At the PET-OMat-S (machine-learned potential) level, GaW4S8 (space group F-43m, cubic) shows a bulk modulus K of 88 GPa.
At the r2SCAN level, a neutral W antisite on the Ta site in Al12WNbTa2 (space group Pmmm, orthorhombic) (32 atoms per supercell) shows a N(E) within ~0.4 eV of E_F of 0.266 states/eV per atom.
At the PBEsol level, Co4AgPd3 (space group R-3m) shows a total magnetic moment per atom of 0.98 μ_B/atom.
At the LDA level, the (10-10) face of AlMg (space group R-3m, rhombohedral) (d_slab = 6.2 Å) (remark: doubtful: it includes the strain energy of another functional's geometry) shows a surface energy γ of 0.95 J/m2.
At the PBE+D3(BJ) level, a Cl substitutional on Te (next to 3 Sc) in ScSbSeTe2 (space group R3m, rhombohedral) (with 25% chlorine) shows a N(E) within ~0.4 eV of E_F of 0.451 states/eV per atom.
When AgCuO2 (C2/m) is measured, a = 6.062, b = 2.802, c = 5.859 Å (powder X-ray diffraction, on the paper's own axes). At the PBE level, AgCuO2 (space group C2/m) shows a lattice constant a of 6.651 Å, a lattice constant b of 2.832 Å, a unit-cell edge length c of 5.996 Å, a D_calc of 6.457 g/cm^3, a mean NN distance of 1.943 Å and a β (conventional cell) of 112.1 °.
At the r2SCAN level, IrAl2 (space group P4/mmm, tetragonal) shows a N(E) within ~0.4 eV of E_F of 0.271 states/eV per atom.
At the PBE0@PBE level, a sheet of CaH2O2 (space group P-3m1) (2 layers) shows an electron affinity of 0.56 eV.
At the LDA level, Al4HgNi (space group R-3m, rhombohedral) shows a N(E) within ~0.2 eV of E_F of 0.315 states/eV per atom.
According to PBE, the (010) surface of In2AlAs2Sb (space group Imm2) (6.4 Å film) (remark: doubtful: the gap is so narrow that the bands may be crossed or inverted) has a calculated direct band gap of 0.673 eV.
At the PBEsol level, LaCa4Sr3 (space group Im-3m, cubic) shows a calculated band-gap energy of 0.00 eV.
According to PBEsol, a slab model of the (110) surface of AlCuNi (~12 Å thick, outermost Al replaced by In) has a mean NN distance of 2.430 Å, a thickness t measured between outermost atomic centres of 11.31 Å and a shortest interatomic distance between a substituted site and the remainder of the film of 2.543 Å.
According to r2SCAN+D3(BJ), AgLi3 (space group Fm-3m, cubic) has a N(E) within ~0.4 eV of E_F of 0.339 states/eV per atom.
At the PET-OMAD-S (machine-learned potential) level, ordered Si0.5Ge2.5C2 (space group Cm, monoclinic) shows a mean atomic volume of 13.4 Å3/atom.
According to PBEsol, a slab model of the (001) surface of MnMgGe (~13 Å thick, outermost Mg replaced by Ga) (remark: doubtful) has a N(E) within ~0.2 eV of E_F of 0.580 states/eV per atom and a spin polarisation in the vicinity of the Fermi level of -12.61 %.
According to PBEsol, an atomically thin sheet of ordered Al0.75Ga0.25Te0.5Se0.25S0.25 (remark: doubtful) has an IP of 5.04 eV.